Computed values

formula & symmetry & system & functional & cell volume per atom [Å³ per atom] & lab value \\
\hline
PbHgTe2 & R3m, rhombohedral & +2.4% biaxial strain in the (0001) plane & r2SCAN+D3(BJ) & 39.2 & - \\
CsCl-type AgLa & Pm-3m & - & DFT-PBE & 28.1 & volume 26.58 Å³/atom (diffraction) \\
ZrMoCS & P-6m2, hexagonal & P-6m2 order with 0% unlike pairs & PET-MAD-S 1.6 (machine-learned potential) & 14.3 & - \\
Pb2SiSe4 & P21/c & +3% uniaxial strain along [001] & MACE-MPA-0 (machine-learned potential) & 31.2 & unstrained Pb2SiSe4 (P21/c): volume 27.97 Å³/atom (diffraction) \\
lutetium tantalate & P-4m2, tetragonal & at 4 GPa & DFT-PBEsol & 10.6 & LuTaO4 (P2/c) at ambient pressure: volume 11.92 Å³/atom (diffraction) \\
TaNbV2N4 & Pmm2 & +1% biaxial strain in the (001) plane & DFT-PBEsol & 9.7 & - \\
Ge3Sn3N8 & R-3m, rhombohedral & - & rSCAN & 11.6 & - \\
TaTiN2 & P4/mmm, tetragonal & - & DFT-PBE & 10.1 & - \\
Ru4PtCu4Al3 & Cm, monoclinic & +1% biaxial strain in the (001) plane & MACE-MPA-0 (machine-learned potential) & 13.5 & - \\
HfWS4 & Pc, monoclinic & - & DFT-PBE & 19.2 & - \\
SnMoTe4 & P-6m2, hexagonal & - & rev-vdW-DF2 & 28.0 & - \\
Ta2NbVO10 & Pm, monoclinic & - & DFT-r2SCAN & 13.5 & - \\